Simulation summary

ZrV3O9 [C2/c, monoclinic]; r2SCAN+U; lowest optical vibration at Γ 51 cm⁻¹
Ti4MoSe4 [I4/m, tetragonal]; r2SCAN, for the best-conducting or the mean polarisation (remark: above a zero of ε1 at 0.27 eV that is too damped to count); energy of the lowest plasmon for the best-conducting or the mean polarisation 21.43 eV
CaFe3O5 [Cmcm]; DFT (r2SCAN); volume 10 Å³/atom; vs experiment: volume = 10.62 Å³/atom (diffraction)
Bi2Ge2S5 [P-3m1, trigonal]; hybrid DFT (HSE06); computed least direct gap 1.03 eV
Ca3N2 (tricalcium dinitride) [Ia-3, cubic], (111) surface; DFT (r2SCAN); ionization energy 2.4 eV
rhombohedral zinc orthogermanate; r2SCAN with independent particles and HSE06's gap, at long wavelengths; long-wave birefringence by independent particles 0.023; long-wave refractive index by independent particles 1.74; vs experiment: refractive index = 1.802 (at 589 nm, greatest principal value)
Ba4InBi4 [P-43n, cubic]; DFT (r2SCAN); volume 44 Å³/atom
Zn(N3)2 (zinc diazide) [C2, monoclinic], (110) surface; DFT (r2SCAN) (remark: may be polar); surface energy 0.4 J/m2
Li2MgGeTe4 [I-4, tetragonal]; derived from AMSET without the carriers' screening of phonons (r2SCAN's bands fitted to HSE06's, with spin-orbit coupling), and from the phonons' Boltzmann equation (r2SCAN+rVV10); peak figure of merit with holes at 600 K for the lattice scaled from 300 K 0.35
CuGa5O8 [F-43m, cubic]; r2SCAN+U; bulk modulus 191 GPa
Sc5Si3 [P63/mcm]; r2SCAN, from the optical spectrum; plasma energy of the free electrons 1.87 eV
Rh2Pt5 [C2/m], (310) surface; DFT (r2SCAN); work function 5.1 eV
perovskite LaZrO2N; DFT (r2SCAN); density 6.51 g/cm³; energy above competing phases 19 meV/atom; cohesive energy 7.06 eV/atom
BiMg2VO6 [Cmcm, orthorhombic]; hybrid DFT (HSE06); computed band gap 4.7 eV
AgGaGe2Se6 [Cc, monoclinic]; DFT (r2SCAN); shear modulus 12 GPa; Young's modulus 30 GPa
CaBi2O6 [P-31m]; DFT (r2SCAN); formation energy -1.5 eV/atom
NaYS2 (sodium yttrium sulfide) [R-3m, rhombohedral]; Boltzmann equation in r2SCAN; share of the lattice thermal conductivity that is tunnelling between modes at 300 K by the Boltzmann equation in r2SCAN 2.00 %; ratio of the best direction's lattice thermal conductivity to the worst's at 300 K by the Boltzmann equation in r2SCAN 2.45; lattice thermal conductivity in its worst direction at 300 K by the Boltzmann equation in r2SCAN 2.41 W/(m K); mean width of the phonons, as a share of their frequency, at 300 K by the Boltzmann equation in r2SCAN 1.60 %; mean lattice thermal conductivity in r2SCAN at 300 K 4.74 W/(m K)
Ca3UO6 [P21/c]; hybrid DFT (HSE06); net magnetic moment 0.0 μB/atom
(010) RbCuO2 surface [Cmcm, orthorhombic]; r2SCAN+U; surface energy 0.3 J/m2
Sc2Ti2O7 [Fd-3m, cubic]; an optimally tuned hybrid (PBE-based); computed excess of the least direct gap over the band gap, by the optimally tuned hybrid 0.02 eV; tuned share of exact exchange at short range 22.8 %; spread of the Wannier function that it's tuned on 1.14 Å²
Na6GaGe2 [R-3m], (0001) surface; r2SCAN+rVV10; work function 2.2 eV
PbTi2O6 [C2/m]; r2SCAN with the gap of HSE06, with independent particles; highest principal long-wave refractive index 2.46; energy of the single oscillator that stands for its dispersion 5.9 eV
TlHClF [Ima2, orthorhombic]; hybrid DFT (HSE06); computed least direct gap 3.78 eV
KMgBi [P4/nmm]; r2SCAN+rVV10; volume 33 Å³/atom